Compound  Space group  System  expt.  Functional  Remark  Result
TaGe  F-43m, cubic  -  -  PET-OMAD-S (machine-learned potential)  without LO-TO splitting  highest zone-center phonon 245 cm⁻¹
YbBaPCl  R3m, rhombohedral  -  -  MACE-MPA-0+D3(BJ) (machine-learned potential)  -  formation energy -1.8 eV per atom
ordered Mg0.2Zn0.8O  R-3m, rhombohedral  under biaxial strain of -1.5% in the (0001) plane  -  DFT-PBEsol  -  energy relative to the unstrained cell 4.920 meV/atom; mean in-plane stress, positive in tension -5.238 GPa
PbTi2Ba3O9  Cmmm, orthorhombic  -  -  MACE-MPA-0 (machine-learned potential)  -  volume 14 Å³ per atom
MoW5N6  P-6m2, hexagonal  under biaxial strain of +0.5% in the (0001) plane  -  PET-OMat-S (machine-learned potential)  -  volume 10 Å³ per atom
Sn4Li9  P63/mmc, hexagonal  under biaxial strain of +1.6% in the (0001) plane  -  PBE+D3  -  density of states within about 0.4 eV of the Fermi level 0.238 states/eV per atom
w-BN  P63mc, hexagonal  -  BN (F-43m): volume = 5.91 Å³/atom (diffraction)  DFT-PBEsol  -  volume 6 Å³ per atom
cubic SnCsI3  -  -  -  B3PW91  -  calculated smallest direct gap 1.135 eV
CrTa3C2  P63/mmc, hexagonal  -  -  MACE-MPA-0 (machine-learned potential)  -  lowest optical phonon at the zone centre (negative if imaginary) 36.02 cm⁻¹
HfCo5NiGe6  Cmm2  at 10 GPa  -  DFT (r2SCAN)  -  volume 12 Å³ per atom
Al4PAsSb2  Cm, monoclinic  -  -  PET-OMAD-S (machine-learned potential)  -  lowest optical phonon at the zone centre (negative if imaginary) 52.33 cm⁻¹
SiPS3  Pc, monoclinic  -  -  r2SCAN+rVV10  -  volume 23 Å³ per atom
Cr3Si-type Nb3Si  -  under 2 GPa pressure  Nb3Si (A15, Pm-3n) at ambient pressure: a = 5.091 Å; Nb3Si (Ti3P type, P42/n) at ambient pressure: density = 7.53 g/cm³  DFT (r2SCAN)  -  lattice constant a 5.077 Å; density 7.785 g/cm³; mean distance to the nearest neighbour 2.614 Å; shortest distance from Nb to its first shell of neighbours 2.539 Å; longest distance from Nb to its first shell of neighbours 3.109 Å; change in volume -1.043 %
NiLi3C4  Immm, orthorhombic  -  -  DFT-PBEsol  -  volume 10 Å³ per atom
SnMg14Li  Amm2, orthorhombic  -  -  SevenNet-0 (machine-learned potential)  -  volume 23 Å³ per atom
In2NiF5  Cmcm  -  -  PBE+U  -  volume 15 Å³ per atom
NbTaLi2O6  R3, rhombohedral  -  -  DFT (LDA)  doubtful  hole mass (harmonic mean over directions) 2.872 m_e
pyrochlore In2Ge2O7  -  under biaxial strain of +3.6% in the (001) plane, other dimensions fixed  -  GLLB-SC  -  electron effective mass 0.21 electron masses
NbInO4  P-4m2, tetragonal  under 2 GPa pressure  -  DFT-PBE  doubtful  electron effective mass 0.68 electron masses
Pb2Si6C7Ge  P3m1, trigonal  under biaxial strain of -1.2% in the (0001) plane  -  GFN1-xTB (tight binding)  -  volume 14 Å³ per atom
AlV2O4  Fd-3m  started as Imma  -  DFT (LDA)  not the ground state  magnetic moment 0.0 μB per atom
Ga3As2Sb  P2/m, monoclinic  -  -  DFT-PBEsol  -  formation energy 0.0 eV per atom
Ni3SO6  R3, rhombohedral  under biaxial strain of +0.75% in the (0001) plane  -  MACE-MPA-0 (machine-learned potential)  not the ground state  energy relative to the unstrained cell 1.434 meV/atom; mean in-plane stress, positive in tension 3.260 GPa
In2GeSiO7  Cm, monoclinic  -  -  DFT-PBE  -  formation energy -1.9 eV per atom
MoWAs2I2  P-6m2, hexagonal  -  -  DFT (LDA)  -  formation energy 0.1 eV per atom
4H-SiC  -  -  SiC (cubic, F-43m): smallest direct gap = 6.0 eV (300 K)  DFT (r2SCAN)  -  calculated smallest direct gap 3.790 eV
pyrophanite (MnTiO3)  R-3, rhombohedral  -  ordered moment = 4.55 μB (for Mn, at 4.2 K, by neutron diffraction)  DFT-PBEsol  not the ground state  largest spin moment on one atom 4.297 μB
PbSnO2S  P4/mmm  -  -  MACE-MPA-0 (machine-learned potential)  -  volume 18 Å³ per atom
MnFeAs  P-62m  -  -  WC  -  magnetic moment 1.4 μB per atom
ZrTa2N3  P-62m, hexagonal  -  -  DFT-PBE  -  formation energy -1.2 eV per atom
NiAs-type NiTe  -  under biaxial strain of +0.5% in the (0001) plane  -  DFT-PBEsol  -  density of states within about 0.2 eV of the Fermi level 0.604 states/eV per atom; mean Fermi velocity 4.899 10⁵ m/s; energy relative to the unstrained cell 0.589 meV/atom; mean in-plane stress, positive in tension 1.012 GPa
Li4CS6O  P31m, trigonal  -  -  DFT-PBE  -  formation energy -0.5 eV per atom